Calculated properties

| Formula | Symmetry | Method | Remark | Result | experimental value |
|---|---|---|---|---|---|
| SrZrS2F2 | P4mm | SevenNet-0 (machine-learned potential) | - | elastic constant C44 35.27 GPa | - |
| Sc3InAlN5 | R3m | MACE-MPA-0 (machine-learned potential) | - | elastic constant C44 106.5 GPa; Hill-averaged Poisson ratio 0.252; longitudinal acoustic velocity (polycrystalline average) 8.354 km s⁻¹; v_t (polycrystal) 4.809 km s⁻¹; Θ_D (elastic) 710.6 K | - |
| Ta3Nb | Fm-3m | DFT-PBE | - | elastic constant C44 62.54 GPa; Hill-averaged Poisson ratio 0.364; longitudinal acoustic velocity (polycrystalline average) 4.358 km s⁻¹; v_t (polycrystal) 2.013 km s⁻¹; Θ_D (elastic) 256.5 K | Nb0.25Ta0.75 (alloy, Im-3m): Debye temperature 260 K |
| PbSnO2S | P4/mmm | SevenNet-l3i5 (machine-learned potential) | - | elastic constant C44 26.67 GPa; Hill-averaged Poisson ratio 0.280; longitudinal acoustic velocity (polycrystalline average) 4.668 km s⁻¹; v_t (polycrystal) 2.582 km s⁻¹; Θ_D (elastic) 330.4 K | - |
| Hg2SeTe | P3m1 | MACE-MPA-0 (machine-learned potential) | - | elastic constant C44 11.60 GPa; Hill-averaged Poisson ratio 0.342; longitudinal acoustic velocity (polycrystalline average) 2.713 km s⁻¹; v_t (polycrystal) 1.330 km s⁻¹; Θ_D (elastic) 137.2 K | - |
| InAl4As3Sb2 | R3m | PET-OMat-S (machine-learned potential) | - | elastic constant C44 27.25 GPa | - |
| Ag2CaNI | P4/mmm | DFT-PBE | - | elastic constant C44 24.48 GPa | - |
| rutile WO2 | - | PET-MAD-S 1.6 (machine-learned potential) | - | elastic constant C44 155.8 GPa; Hill-averaged Poisson ratio 0.268 | - |
| wurtzite GaAs | - | optB88-vdW | doubtful | elastic constant C44 27.61 GPa; Hill-averaged Poisson ratio 0.243; empirical Vickers hardness estimate 5.360 GPa; longitudinal acoustic velocity (polycrystalline average) 4.590 km s⁻¹; v_t (polycrystal) 2.675 km s⁻¹; Θ_D (elastic) 305.4 K | GaAs (F-43m): Poisson's ratio 0.23, Knoop hardness 750 kgf/mm² (50 g load), longitudinal speed of sound 5.12 km/s, transverse speed of sound 3.35 km/s (300 K), Debye temperature 350 K |
| trigonal Te | P3121 | r²SCAN+D3(BJ) | - | elastic constant C44 32.72 GPa; Hill-averaged Poisson ratio 0.216; longitudinal acoustic velocity (polycrystalline average) 2.669 km s⁻¹; v_t (polycrystal) 1.606 km s⁻¹; Θ_D (elastic) 163.3 K | C44 32.7 GPa (single crystal), Poisson's ratio 0.33 (hexagonal), longitudinal speed of sound 2610 m/s, transverse speed of sound 1.41 km/s (polycrystal, 98% dense, ultrasonic pulse-echo), Debye temperature 153 K (low temperature limit) |
| CaNaO2 | P4/mmm | SevenNet-0 (machine-learned potential) | - | elastic constant C44 24.78 GPa; Hill-averaged Poisson ratio 0.297; longitudinal acoustic velocity (polycrystalline average) 6.425 km s⁻¹; v_t (polycrystal) 3.452 km s⁻¹; Θ_D (elastic) 476.5 K | - |
| CdHgZnSe3 | P3m1 | PET-OMat-S (machine-learned potential) | - | elastic constant C44 16.00 GPa; Hill-averaged Poisson ratio 0.329; longitudinal acoustic velocity (polycrystalline average) 3.382 km s⁻¹; v_t (polycrystal) 1.707 km s⁻¹; Θ_D (elastic) 187.6 K | - |
| omega-Nb | P6/mmm | DFT-PBEsol | - | elastic constant C44 -3.37 GPa | - |
| MoNi | P4/mmm | MACE-MPA-0 (machine-learned potential) | - | elastic constant C44 125.7 GPa; Hill-averaged Poisson ratio 0.351; longitudinal acoustic velocity (polycrystalline average) 5.952 km s⁻¹; v_t (polycrystal) 2.851 km s⁻¹; Θ_D (elastic) 403.8 K | - |
| TaSiC2 | P3m1 | PET-MAD-S 1.6 (machine-learned potential) | - | elastic constant C44 84.47 GPa; Hill-averaged Poisson ratio 0.275; longitudinal acoustic velocity (polycrystalline average) 6.711 km s⁻¹; v_t (polycrystal) 3.739 km s⁻¹; Θ_D (elastic) 537.8 K | - |
| Ge3S2Se | P-3m1 | DFT-r2SCAN | - | elastic constant C44 69.01 GPa; Hill-averaged Poisson ratio 0.192; longitudinal acoustic velocity (polycrystalline average) 5.247 km s⁻¹; v_t (polycrystal) 3.241 km s⁻¹; Θ_D (elastic) 389.1 K | - |
| NiWF6 | R-3 | PET-OMat-S (machine-learned potential) | - | elastic constant C44 32.58 GPa; Hill-averaged Poisson ratio 0.165; longitudinal acoustic velocity (polycrystalline average) 3.132 km s⁻¹; v_t (polycrystal) 1.983 km s⁻¹; Θ_D (elastic) 267.8 K | - |
| MnHI | P6_3/mmc | SevenNet-0 (machine-learned potential) | - | elastic constant C44 6.37 GPa; Hill-averaged Poisson ratio 0.283; longitudinal acoustic velocity (polycrystalline average) 3.206 km s⁻¹; v_t (polycrystal) 1.764 km s⁻¹; Θ_D (elastic) 198.4 K | - |
| rock-salt CdTe | Fm-3m | DFT-PBE | - | elastic constant C44 14.99 GPa; Hill-averaged Poisson ratio 0.325; longitudinal acoustic velocity (polycrystalline average) 3.228 km s⁻¹; v_t (polycrystal) 1.643 km s⁻¹; Θ_D (elastic) 179.6 K | CdTe (F-43m): longitudinal speed of sound 3.08 km/s; CdTe (cubic, F-43m): Debye temperature 160 K; CdTe (zincblende, F-43m): Poisson's ratio 0.41, transverse speed of sound 1.7 km/s (300 K) |
| Ta3Pt3Ge2Si | P-6 | MACE-MPA-0 (machine-learned potential) | - | elastic constant C44 101.9 GPa | - |
| W4Nb | I4/mmm | PET-OMat-S (machine-learned potential) | - | elastic constant C44 100.8 GPa; Hill-averaged Poisson ratio 0.315; longitudinal acoustic velocity (polycrystalline average) 5.010 km s⁻¹; v_t (polycrystal) 2.603 km s⁻¹; Θ_D (elastic) 340.4 K | - |
| CdAlTlTe4 | I-4 | SevenNet-l3i5 (machine-learned potential) | - | elastic constant C44 14.57 GPa; Hill-averaged Poisson ratio 0.286; longitudinal acoustic velocity (polycrystalline average) 2.586 km s⁻¹; v_t (polycrystal) 1.416 km s⁻¹; Θ_D (elastic) 142.8 K | - |
| Ba2SnZrO6 | P4/mmm | MACE-MPA-0 (machine-learned potential) | - | elastic constant C44 77.29 GPa | - |
| Sr2TiNbO6 | P4/mmm | MACE-MPA-0 (machine-learned potential) | - | elastic constant C44 76.35 GPa; Hill-averaged Poisson ratio 0.278; longitudinal acoustic velocity (polycrystalline average) 7.461 km s⁻¹; v_t (polycrystal) 4.138 km s⁻¹; Θ_D (elastic) 583.8 K | - |
| CdZn5S5Te | P3m1 | MACE-MPA-0 (machine-learned potential) | - | elastic constant C44 14.72 GPa; Hill-averaged Poisson ratio 0.342; longitudinal acoustic velocity (polycrystalline average) 4.317 km s⁻¹; v_t (polycrystal) 2.117 km s⁻¹; Θ_D (elastic) 251.5 K | - |
| LuCuBiI | P3m1 | PET-OMat-S+D3(BJ) (machine-learned potential) | - | elastic constant C44 2.78 GPa | - |
| In3AlSb4 | P3m1 | PET-OMAD-S (machine-learned potential) | - | elastic constant C44 17.73 GPa; Hill-averaged Poisson ratio 0.291; empirical Vickers hardness estimate 3.153 GPa; longitudinal acoustic velocity (polycrystalline average) 3.631 km s⁻¹; v_t (polycrystal) 1.970 km s⁻¹; Θ_D (elastic) 203.8 K | - |
| In3Ga2AlSb6 | P3m1 | PET-OMat-S+D3(BJ) (machine-learned potential) | - | elastic constant C44 17.00 GPa; Hill-averaged Poisson ratio 0.302; empirical Vickers hardness estimate 3.041 GPa; longitudinal acoustic velocity (polycrystalline average) 3.639 km s⁻¹; v_t (polycrystal) 1.936 km s⁻¹; Θ_D (elastic) 202.9 K | - |
| Cu4PbP10 | R3m | MACE-MPA-0 (machine-learned potential) | - | elastic constant C44 27.07 GPa; Hill-averaged Poisson ratio 0.354; longitudinal acoustic velocity (polycrystalline average) 5.047 km s⁻¹; v_t (polycrystal) 2.402 km s⁻¹; Θ_D (elastic) 303.1 K | - |
| wurtzite MgSe | P6_3mc | MACE-MPA-0 (machine-learned potential) | - | elastic constant C44 16.90 GPa; Hill-averaged Poisson ratio 0.335; longitudinal acoustic velocity (polycrystalline average) 4.761 km s⁻¹; v_t (polycrystal) 2.375 km s⁻¹; Θ_D (elastic) 264.0 K | - |
| NiCo2Al2 | P3m1 | MACE-MPA-0 (machine-learned potential) | - | elastic constant C44 37.08 GPa | - |
| CuCo7 | P4/mmm | SevenNet-l3i5 (machine-learned potential) | - | elastic constant C44 119.5 GPa | - |